According to DFT-PBE, NaAgO (I4/mmm, no. 139) has a volume of 17.9 Å³ per atom. In experiments on it, the volume is 17.43 Å³/atom (diffraction).

According to MACE-MPA-0 (machine-learned potential), Au3Ni3Sn2 (P-6m2, no. 187) has a volume of 16.6 Å³ per atom.

At the PET-OMat-S (machine-learned potential) level, V3Sb2Se3 (P-62m) shows a volume of 20.5 Å³ per atom.

At the MS2 level, Pt shows a volume of 14.9 Å³ per atom. As measured, it has a volume of 15.08 Å³/atom (diffraction).

At the PET-MAD-S 1.6 (machine-learned potential) level, ordered Si0.5Ge0.5 (P2/c, no. 13) (biaxial ε∥ = +4.5%, (001) plane) shows a volume of 18.0 Å³ per atom.

According to PBE+D3(BJ), CaZnCl4 (P2/m) has a volume of 24.3 Å³ per atom.

At the MACE-MPA-0+D3(BJ) (machine-learned potential) level, wurtzite GaAs (uniaxial strain ε = -0.75% along [0001]) shows a volume of 22.8 Å³ per atom. Measurements on unstrained GaAs (F-43m) find a volume of 22.59 Å³/atom (diffraction).

According to SevenNet-l3i5 (machine-learned potential), HfTi2NbSi8 (Amm2, no. 38) has a volume of 15.0 Å³ per atom.

According to TPSS, CdSnSTe (R3m) has a volume of 31.4 Å³ per atom.

At the DFT (LDA) level, B2 NiAl (biaxial ε∥ = +0.75%, (111) plane) shows a volume of 11.4 Å³ per atom. In the lab, unstrained NiAl (Pm-3m) shows a volume of 11.96 Å³/atom (diffraction).

At the rSCAN level, GaAlPAs (Pmm2) (-2.4% uniaxial strain along [010]) shows a volume of 21.4 Å³ per atom.

According to PET-MAD-S 1.6 (machine-learned potential), rock-salt SnS (Fm-3m) has a volume of 24.8 Å³ per atom. Measurements on it find a volume of 24.39 Å³/atom (diffraction).

According to r2SCAN+D3(BJ), CdAl2SnO6 (P-3m1, no. 164) (biaxial ε∥ = +1.5%, (0001) plane) has a volume of 11.4 Å³ per atom.

At the DFT-PBE level, SnHfO2S (P4/mmm) shows a volume of 17.6 Å³ per atom.

According to DFT-PBE, D022 NbPd3 (biaxial ε∥ = +2.4%, (100) plane) has a volume of 15.9 Å³ per atom. Experimentally, unstrained NbPd3 (I4/mmm) has a volume of 15.01 Å³/atom (diffraction).

According to DFT-r2SCAN, Co2CuPtAl4 (P1, no. 1) has a volume of 12.8 Å³ per atom.